DFT results

- TiRu<sub>7</sub>O<sub>16</sub> (Immm), (100) slab: DFT (r2SCAN) surface energy 1.1 J/m2
- HfTeSe<sub>4</sub> (Cmc2<sub>1</sub>): r2SCAN+D4 formation energy -0.8 eV/atom
- Zn8Fe4SbO4(PO4)7 (P1): r2SCANh (remark: the magnetic order is undecided) net magnetic moment 0.3 μB/atom
- MnP-type palladium monogermanide (Pnma): DFT-LDA calculated band gap 0.0 eV
- (110)-oriented CePd₂Sn₃ surface (Pbcm, No. 57): DFT (r2SCAN) work function 4.0 eV
- Nb<sub>5</sub>GaC<sub>2</sub> (Immm): DFT (r2SCAN) bulk modulus 210 GPa
- Bi<sub>3</sub>SbTe<sub>6</sub> (P2<sub>1</sub>/m), interstitial selenium atom: the study of a defect (r2SCAN+rVV10, against HSE06's band edges) defect's formation energy in mid-gap, under the growth that favours it 0.99 eV, interstitial's formation energy in mid-gap, from its element 0.61 eV
- β-bismuth niobate: DFT (r2SCAN) formation energy -2.3 eV/atom
- Cu<sub>2</sub>ZnSnSe<sub>3</sub>S (P1): hybrid DFT (HSE06) calculated least direct gap 0.91 eV, calculated band gap with spin-orbit coupling 0.86 eV; vs measured: Cu2ZnSn(S0.25Se0.75)4 (alloy, kesterite, I-4): optical gap 1.1 eV (film, solar cell absorber, S/(S+Se) ratio by EDS, external quantum efficiency)
- Ta2GeB (P63/mmc), (0001) surface: the study of adsorption in BEEF-vdW (on RPBE's structures) spread of the adsorption energy of CO over BEEF-vdW's ensemble 0.23 eV
- SrCaMgP2 (Cmc21): r2SCAN+rVV10 volume 25 Å³/atom
- Fe<sub>2</sub>Ge<sub>3</sub>O<sub>8</sub> (C2/m): hybrid DFT (HSE06) largest atomic moment 3.37 μB, magnetisation 0.00 T, lead of parallel spins over the best other order -2 meV per magnetic atom
- nickel orthoarsenate (Ni<sub>3</sub>(AsO<sub>4</sub>)<sub>2</sub>) (P2<sub>1</sub>/c): r2SCAN+U volume 11 Å³/atom; vs measured: Ni3(AsO4)2 (Cmce): volume 10.51 Å³/atom (diffraction)
- Sc<sub>8</sub>Ni<sub>8</sub>P<sub>8</sub>H (Pm), no spin: DFT (r2SCAN) formation energy -1.2 eV/atom
- RbH<sub>2</sub>I<sub>3</sub>O<sub>9</sub> (P1): r2SCAN+rVV10 formation energy -0.7 eV/atom
- Hf<sub>3</sub>IrCu<sub>2</sub> (P-3m1), (10-11) slab: DFT (r2SCAN) work function 3.5 eV
- Zr<sub>3</sub>SnO<sub>8</sub> (P1): DD-r2SCANH with spin-orbit coupling excess of the least direct gap over the band gap by DD-r2SCANH 0.02 eV
- Sc<sub>2</sub>Ti<sub>2</sub>N<sub>3</sub> (C2/m): DFT (r2SCAN) elongation of the equilibrium shape 1.18, flatness of the equilibrium shape 1.012, share of the equilibrium shape on its main form of face 69 %, mean surface energy of the equilibrium shape 1.64 J/m², formation energy of a 5 nm particle -1.650 eV per atom, sphericity of the equilibrium shape 0.82
- Mo<sub>2</sub>AlC MAX phase: DFT (r2SCAN) elongation of the equilibrium shape 1.33, flatness of the equilibrium shape 1, share of the equilibrium shape on its main form of face 45 %, mean surface energy of the equilibrium shape 2.16 J/m², formation energy of a 5 nm particle 0.059 eV per atom, sphericity of the equilibrium shape 0.92
- Cu<sub>2</sub>CdSiSe<sub>2</sub>S<sub>2</sub> (C2), neutral sulfur vacancy, S-rich: DFT (r2SCAN) formation energy 2.8 eV
- Ag<sub>2</sub>CuAsSe<sub>4</sub> (I-42m): r2SCAN+rVV10 volume 24 Å³/atom
- Mn<sub>2</sub>CoB<sub>2</sub> (P4/mbm): r2SCAN+rVV10 volume 9 Å³/atom
- Ni3Si4 (R-3m): DFT (r2SCAN) energy of the cheapest swap of two unlike atoms 1.62 eV
- CdAlSbSe (R3m): hybrid DFT (HSE06) calculated least direct gap 1.24 eV, calculated band gap with spin-orbit coupling 1.03 eV
- Ag<sub>2</sub>SbTe<sub>3</sub> (Immm): r2SCAN+rVV10 shear modulus 23 GPa, Young's modulus 62 GPa
- ordered Sr<sub>0.125</sub>Ca<sub>0.875</sub>Nb<sub>2</sub>O<sub>4</sub> (Cm): r2SCANh formation energy -2.9 eV/atom
- Ca<sub>5</sub>Zr<sub>3</sub>F<sub>22</sub> (P2<sub>1</sub>2<sub>1</sub>2): DFT (r2SCAN) bulk modulus 92 GPa
- Mg<sub>15</sub>Zn<sub>16</sub>SnS<sub>32</sub> (I-4m2): r2SCANh calculated band gap with spin-orbit coupling 2.11 eV, density 3.11 g/cm³, energy above competing phases 53 meV/atom
- TaNb<sub>2</sub>B<sub>4</sub> (Immm): DFT (PBEsol) volume 10 Å³/atom
- ordered Hf<sub>0.5</sub>Ti<sub>0.5</sub>C (R-3m), interstitial fluorine atom: DFT (r2SCAN) (remark: with one C atom pushed out of its site) volume that one added F atom takes up 9.8 Å³
- Tb2Co2Al (Immm): DFT (r2SCAN) (remark: 4f moments left out) net magnetic moment 0.0 μB/atom
- ordered HgSn<sub>0.5</sub>Si<sub>0.5</sub>P<sub>2</sub> (I-4): r2SCANh calculated least direct gap 1.29 eV, density 6.05 g/cm³, energy above competing phases 8 meV/atom